First-principles data

Compound; Symmetry; System; Theory; Volume per atom [A^3/atom]; expt.
Cs1 Ga2 Rb1 S4; C2; -; DFT (PBEsol); 29.2; -
As1 Ga1 In1 P1; P-4m2; [001] axis strained uniaxially by -0.75%; r2SCAN+D3(BJ)-ATM; 23.9; -
Au1 Ba1 Ga2 Si1; I4mm; -; MS2; 21.7; -
Ca3 Cu1 Sn2; P4/mmm; -; DFT (PBEsol); 25.0; -
CsB3S5; P1; -; AM05; 23.4; -
V3Mo3Sn2; R32; -; TM; 15.6; -
S1 Se2 Zr3; R32; -; DFT (r2SCAN); 19.4; -
YPtZnAl2; I4mm; -; N12; 18.1; -
Au5 Sn1; R32; [0001] axis strained uniaxially by +1.5%; DFT (LDA); 17.7; unstrained Au5 Sn1 (R32): volume = 17.88 Å³/atom (diffraction)
WCr2; Fd-3m; -; DFT (PBEsol); 12.7; -
Ag5 In1; P4/mmm; -; PET-OMAD-S (machine-learned potential); 17.6; -
Al1 Ba1 Ga1 Sn2; I-4m2; -; DFT (r2SCAN); 28.1; -
In3Ga2P3As2; R3m; -; DFT (PBEsol); 24.3; -
Ag2 C4 K1 N4 Na1; P2/m; 6 GPa; DFT (PBEsol); 14.5; -
InAsS4; I-4; -; PET-OMat-S (machine-learned potential); 28.1; -
BaTiO3; R-3; -; vdW-DF-cx; 14.3; BaTiO3 (R3m): volume = 12.83 Å³/atom (diffraction)
As1 Mo1 P1; Cmc2_1; -1.5% (001) biaxial strain; BEEF-vdW; 15.8; -
H1 K1 O1; P2_1; -; DFT (LDA); 12.0; H1 K1 O1 (P21/c): volume = 14.04 Å³/atom (diffraction)
Sb1 Y1 Zr1; P4/nmm; -; hybrid DFT (HSE06); 25.3; -
Al1 Pt2 Sc3; Immm; -1% (001) biaxial strain; DFT (r2SCAN); 18.7; -
Al1 Cu2 Ga1 Se4; I-4; -; DFT (r2SCAN); 21.7; -
Cd3 Mg3 S4 Se2; P4mm; -; DFT (r2SCAN); 20.0; -
Hf1 Li2 N2; P-3m1; -; DFT (r2SCAN); 9.8; -
ZnGeAs2; R3m; -; r2SCAN+rVV10; 22.5; ZnGeAs2 (I-42d): volume = 22.40 Å³/atom (diffraction)